PbBAsO5 (P31): theory against experiment

### Lattice constant c
| source | value | notes |
|---|---|---|
| measured | 6.935 Å | single crystal, single-crystal X-ray diffraction |
| r2SCAN meta-GGA | 6.942 Å | calculated |

### Lattice constant a
| source | value | notes |
|---|---|---|
| measured | 7.122 Å | single crystal, single-crystal X-ray diffraction |
| r2SCAN meta-GGA | 7.163 Å | calculated |